Calculations on RbMgP [P4/nmm] with HSE06 yield a computed Eg of 2.28 eV. With HSE06, we obtain for BaTeO3 [P21/m] a computed Eg of 3.85 eV. Experimentally, BaTeO3 (P21/m) has a band gap of 3.7 eV (powder, diffuse reflectance). With r2SCAN, we obtain for Zr7Ta3N5 [Amm2] a computed Eg of 0.00 eV. With rev-vdW-DF2, we obtain for Cs2Ta3I9 [C2/m] a computed Eg of 1.27 eV. Calculations on Pb7Th3Si6O25 [P1] with HSE06 yield a computed Eg of 4.03 eV. Calculations on Bi(OH)2F [P21/m] with HSE06 yield a computed Eg of 4.86 eV. With r2SCAN+U, we obtain for Fe5Ti9O26 [P-1] a computed Eg of 0.49 eV. With an optimally tuned hybrid with spin-orbit coupling, we obtain for antimony selenoiodide [Pnma] a computed Eg of 2.06 eV. In the lab, SbSeI (Pnma) shows an optical gap of 1.63 eV (optical absorption). Calculations on ordered ZnI0.5Cl0.5 [P3m1] with HSE06 yield a computed Eg of 3.08 eV. With r2SCAN, we obtain for olivine-type Mg2GeS4 a computed Eg of 2.78 eV. Calculations on NbWC2 [P-6m2] with PBE yield a computed Eg of 0.00 eV. Calculations on In2TiBr6 [P4/mnc] with r2SCAN+rVV10 yield a computed Eg of 1.06 eV. With r2SCAN, we obtain for Li2CoOS [Pmc21] a computed Eg of 0.68 eV. With HSE06 with spin-orbit coupling, we obtain for Cs2BaSrBi2 [P21/m] a computed Eg of 1.08 eV. With r2SCAN+rVV10, we obtain for Li2V4O11 [C2/m] a computed Eg of 1.61 eV. With HSE06, we obtain for LiNi3O4 [I4122] a computed Eg of 0.00 eV. With HSE06, we obtain for Tl2NiF6 [Fm-3m] a computed Eg of 2.28 eV. Calculations on ABW-type CsAlSiO4 with r2SCAN0 yield a computed Eg of 7.56 eV. Calculations on ordered CsBa0.5Sr0.5Sb [P4/nmm] with r2SCAN+rVV10 yield a computed Eg of 1.46 eV. Calculations on Sc2Pt [I4/mcm] with PBE yield a computed Eg of 0.00 eV. Calculations on BaLa4NiSe4 [R-3m] with r2SCAN+rVV10 yield a computed Eg of 0.00 eV. With HSE06, we obtain for cotunnite-type tin(II) chloride a computed Eg of 3.48 eV. Experiment gives SnCl2 (Pnma) a band gap of 3.9 eV. With HSE06+D3, we obtain for CsTlO2 [R-3m] a computed Eg of 2.34 eV. Calculations on LiCoF4 [P21/c] with PBE yield a computed Eg of 0.41 eV.